First-principles data

[MACE-MPA-0 (machine-learned potential)] Cs₂SbNbO₆ in P4/mmm, tetragonal (remark: without LO-TO splitting): top optical phonon = 586 cm⁻¹
[PET-OMat-S (machine-learned potential)] BiTiLa₂O₆ in P4/mmm, tetragonal (remark: without LO-TO splitting): top optical phonon = 683 cm⁻¹
[PET-OMAD-S (machine-learned potential)] cubic Mg₂Ge (remark: without LO-TO splitting): top optical phonon = 249 cm⁻¹
[PET-OMat-S (machine-learned potential)] AlGa₂In₂N₅ in R3m, rhombohedral (remark: without LO-TO splitting): top optical phonon = 730 cm⁻¹
[MACE-MPA-0 (machine-learned potential)] In₈AgCuMn₂ in P422, tetragonal (remark: without LO-TO splitting): top optical phonon = 180 cm⁻¹
[PET-OMAD-S (machine-learned potential)] Bi₂Cd in I4₁22, tetragonal (remark: without LO-TO splitting): top optical phonon = 128 cm⁻¹
[PET-OMAD-S (machine-learned potential)] Pd₂Pt₂GeSi₃ in Pm, monoclinic (remark: without LO-TO splitting): top optical phonon = 385 cm⁻¹
[PET-MAD-S 1.6+D3(BJ) (machine-learned potential)] PtS2 in P-3m1, +0.8% biaxial strain in the (0001) plane (remark: doubtful: it relaxed to a cell whose proportions differ from the given one's by over 8%; without LO-TO splitting): top optical phonon = 347 cm⁻¹ [measured: PtS2 (P-3m1): highest zone-centre phonon 343 cm⁻¹ (film, Raman)]
[GFN1-xTB (tight binding)] SnSi₄Ge₅ in Cm, monoclinic (remark: without LO-TO splitting): top optical phonon = 345 cm⁻¹
[GGA-PBEsol] InGaPSb in R3m, rhombohedral, uniaxial strain ε = -1.6% along [0001] (remark: without LO-TO splitting): top optical phonon = 338 cm⁻¹
[GGA-PBEsol] tetragonal WSi2 in I4/mmm, -1.2% biaxial strain in the (001) plane (remark: without LO-TO splitting): top optical phonon = 449 cm⁻¹ [measured: WSi2 (I4/mmm): highest zone-centre phonon 450 cm⁻¹ (film, Raman scattering)]
[PET-MAD-S 1.6+D3(BJ) (machine-learned potential)] InGa2As3 in P3m1, +1.6% biaxial strain in the (10-10) plane (remark: without LO-TO splitting): top optical phonon = 249 cm⁻¹